When Cu4MnSe4 [I-42m] is calculated with r²SCAN+rVV10, the volume per atom is 19.1 Å^3/atom.
When Cd$_{16}$Zn$_{7}$BeSe$_{16}$S$_{8}$ [Pm] is calculated with HSEsol, the volume per atom is 24.4 Å^3/atom.
When La$_{2}$Pd$_{3}$Ag$_{4}$ [Cmcm] (without spin polarization) is calculated with r²SCAN, the volume per atom is 20.0 Å^3/atom.
We ran r²SCAN on Zr3Ru3SiP2 [P-62m] and found that its volume per atom is 15.4 Å^3/atom.
When Ba$_{12}$PtAu$_{6}$ [R-3] is calculated with r²SCAN+rVV10, the volume per atom is 42.2 Å^3/atom.
When CdIn$_{4}$Sb$_{4}$Se [Cm] is calculated with r²SCAN, the volume per atom is 34.0 Å^3/atom.
When FeGa$_{7}$Al$_{24}$N$_{32}$ [Cm] is calculated with r²SCANh, the volume per atom is 10.6 Å^3/atom.
We ran r²SCAN+rVV10 on NaAg4F5 [I4/m] and found that its volume per atom is 13.4 Å^3/atom.
We ran HSE on CaTe2O5 [P21/c] and found that its volume per atom is 17.5 Å^3/atom. Measurements on it find a volume of 16.87 Å³/atom (293 K, diffraction).
We ran r²SCAN on Y3ScO6 [R-3] and found that its volume per atom is 14.1 Å^3/atom.
When CuAlGeS$_{4}$ [I-4] is calculated with r²SCAN+rVV10, the volume per atom is 20.0 Å^3/atom.
When LiSr2Ga7 [P-4m2] is calculated with r²SCAN, the volume per atom is 20.9 Å^3/atom.